Computed values

* BaCd2P2 [P-3m1], (11-20)-plane biaxial strain: +1%, cell clamped out of plane: PBE0 calculated electronic band gap 1.8 eV [measured: unstrained BaCd2P2 (P-3m1): band gap = 1.46 eV (powder, photoluminescence)]
* Cu2Al2S3Se [C2]: PET-MAD-S 1.6+D3(BJ) (machine-learned potential) (remark: without LO-TO splitting) ω_max(Γ) 435 cm⁻¹
* HgS4Zn3 [P3m1], +1.12% [1-100]/[11-20] shear strain: PET-OMat-S (machine-learned potential) strain energy per atom 0.203 meV per atom, σ_shear 0.278 GPa
* GaIn2O6Sc [R3]: MACE-MPA-0 (machine-learned potential) heat of formation -2.2 eV per atom
* t-O2Zr: r2SCAN isotropic shear modulus μ (Hill approximation) 71.07 GPa, Hill-averaged Young's modulus 189.4 GPa, second-order elastic constant C11 375.2 GPa, second-order elastic constant C12 227.8 GPa, second-order elastic constant C13 62.91 GPa [measured: Young's modulus = 200 GPa (tetragonal, ceramic); O2Zr (monoclinic, P21/c): shear modulus = 96.3 GPa (polycrystal, 298 K)]
* orthorhombic K3S4Sb, (001) in-plane biaxial strain of -1%: PBE directionally averaged hole effective mass (harmonic mean) 1.496 m_e, strain energy per atom 0.751 meV per atom, average in-plane stress (tensile positive) -0.345 GPa
* CrLiNaO4 [Cmcm], +2.25% [001]/[100] shear strain: HSE06 calculated electronic band gap 4.0 eV
* Ir2NiSi4V [P4/mmm]: PW91 DOS within ~0.2 eV of EF 0.414 states/eV per atom
* ReTe2 [Pa-3]: LDA volume 22 Å³ per atom
* O4RhSr2 [I4/mmm]: r2SCAN (remark: doubtful: it includes the strain energy of another functional's geometry) heat of formation -2.2 eV per atom
* O9Pb3SnTi2 [Pm], (001) in-plane biaxial strain of +0.75%: r2SCAN directionally averaged hole effective mass (harmonic mean) 0.621 m_e, strain energy per atom 1.007 meV per atom, average in-plane stress (tensile positive) 1.875 GPa
* Ca2LaNbO6 [P4/mmm]: MACE-MPA-0 (machine-learned potential) heat of formation -2.7 eV per atom